DFT results

zinc chromite (No. 227) | PBEsol, Reuss's bound at 300 K | Reuss bulk modulus at 300 K by PBEsol: 189.8 GPa; vs lab value: bulk modulus = 183.1 GPa (spinel)